[DFT-PBEsol] CsCl-type RbI (Pm-3m), -1% biaxial strain in the (001) plane: calculated lowest direct bandgap = 3.702 eV [experimental value: unstrained RbI (Fm-3m): band gap = 5.8 eV]
[GW (G₀W₀@PBE)] K2Be2AsBi (No. 187): calculated lowest direct bandgap = 0.658 eV
[DFT-PBEsol] hexagonal La2O2S (No. 164), (0001) biaxial strain, ε = +1.5%: calculated lowest direct bandgap = 3.150 eV
[HSE03] ordered W0.5Mo0.5S1.75Se0.25 (No. 156): calculated lowest direct bandgap = 1.926 eV